First-principles data

Crystal	Symmetry	Case	measured	Method	Remark	Result
TiRe	Cmmm	-	-	PET-MAD-S 1.6 (machine-learned potential)	without LO-TO splitting	highest Γ-point phonon frequency 262 cm^-1
Na3Hg	I4/mmm	on the lattice of Ce3Hg	-	PBEsol	-	mean density of states in a window of roughly ±0.2 eV centred on EF 0.406 states/eV per atom; Fermi-surface average of vF 7.836 10⁵ m/s
Tl3I2Br	P-6m2	-	-	PBEsol	doubtful	average electron effective mass 0.22 m0
AgSbBr4	P3m1	-	-	PBE+D3(BJ)	doubtful: the cell is unstable against strain in DFT	stiffness matrix element C11 16.75 GPa; stiffness matrix element C12 30.36 GPa; stiffness matrix element C13 5.60 GPa; stiffness matrix element C33 12.38 GPa; stiffness matrix element C44 2.42 GPa
TaCr3Si4	R3	-	-	revPBE	-	cell volume per atom 13 Å³ per atom
wurtzite cadmium telluride	P63mc	-1% biaxial strain in the (0001) plane	-	PBEsol	-	E(ε) − E(0) 1.818 meV/atom; average in-plane normal stress (+ tensile, − compressive) -0.751 GPa
PdGe	P213	-	-	revTPSS	-	mean density of states in a window of roughly ±0.2 eV centred on EF 0.325 states/eV per atom
ordered Zr0.4Ti0.6N	Immm	-	-	PBE	-	cell volume per atom 11 Å³ per atom
FeSi-type ruthenium monosilicide	-	+1.5% biaxial strain in the (001) plane, other dimensions held	-	CHGNet 0.3.0 (machine-learned potential)	-	lowest optical phonon frequency at Γ (imaginary shown as negative) 58.00 cm^-1
spinel CdCr2S4	Fd-3m	spins alternating (001) planes	-	LAK	doubtful: it includes the strain energy of another functional's geometry	energy relative to the FM-initialized state 54.26 meV per Cr atom
Sr4ScNbS8	C2/m	-	-	MACE-MPA-0 (machine-learned potential)	-	shear modulus (VRH average) 24.28 GPa; E_Hill 63.45 GPa
ordered Mg0.2Zn0.8O	Imm2	-	-	PET-MAD-S 1.6 (machine-learned potential)	-	cell volume per atom 12 Å³ per atom
strontium magnesium niobate (Sr3MgNb2O9)	P-3m1	+0.5% uniaxial strain along [11-20]	-	PBE	-	E(ε) − E(0) 0.213 meV/atom; σ (uniaxial, tension positive) 1.007 GPa
IrMn	C2/m	-	IrMn (P4/mmm): volume 13.53 Å³/atom (diffraction)	PBEsol	-	cell volume per atom 13 Å³ per atom
TiSn3O8	Immm	-1.5% uniaxial strain along [100]	-	PBE+U	-	calculated minimum vertical band gap 1.834 eV
Sr2FeO3F	P4/nmm	no spin	-	WC	doubtful	mean density of states in a window of roughly ±0.4 eV centred on EF 0.582 states/eV per atom
Ru4Pt2NiAl7	P4mm	at 8 GPa	-	PET-OMat-S (machine-learned potential)	-	cell volume per atom 13 Å³ per atom
ordered LiCl0.75Br0.25	P4/mmm	-	-	SevenNet-0 (machine-learned potential)	without LO-TO splitting	highest Γ-point phonon frequency 333 cm^-1
Ta3VO10	Pm	-3% uniaxial strain along [010]	-	PBE	-	cell volume per atom 14 Å³ per atom
Co3Cu5	P2/m	-	-	LDA	-	total magnetic moment per atom 0.6 μ_B/atom
Y5GaN6	P-6m2	-	-	PBEsol	-	bulk modulus K 137 GPa
Zn2Cr3CoO8	C2/m	-	-	PBE+U	-	ΔHf -2.1 eV per atom
titanium nitride (TiN)	-	-	bulk modulus 325 GPa (cubic)	LDA	-	bulk modulus K 324 GPa
Mg2CdPI2Cl	P4/mmm	-2% uniaxial strain along [001]	-	PBE	-	mean density of states in a window of roughly ±0.2 eV centred on EF 0.097 states/eV per atom; E(ε) − E(0) 2.592 meV/atom; σ (uniaxial, tension positive) -1.490 GPa
VNbO4	P21	+2% uniaxial strain along [100]	-	PBEsol	-	cell volume per atom 11 Å³ per atom
tin monosulfide (SnS)	-	2D sheet	-	PBE	-	average electron effective mass 0.19 m0
TaWMoP3	P-6m2	P-6m2 order with 0% unlike pairs	-	RPBE	doubtful: it includes the strain energy of another functional's geometry	ΔHf -0.6 eV per atom
ZrPt3Si3Ge	Pm	at 8 GPa	-	LDA	-	mean density of states in a window of roughly ±0.2 eV centred on EF 0.401 states/eV per atom
CoNiCu2	Pmm2	+0.5% uniaxial strain along [001]	-	EAM (force field)	-	E(ε) − E(0) 0.164 meV/atom; σ (uniaxial, tension positive) 0.908 GPa
Sn4SiGe3	P3m1	-	-	PBEsol	-	mean density of states in a window of roughly ±0.2 eV centred on EF 0.119 states/eV per atom
calcite-type manganese carbonate	-	no spin	-	PBE+U	doubtful: it includes the strain energy of another functional's geometry	total energy relative to the ferromagnetically initialized calculation 4199 meV per Mn atom
Sr2ZrSnO6	Fm-3m	-	-	PBE0@PBE	-	calculated minimum vertical band gap 6.635 eV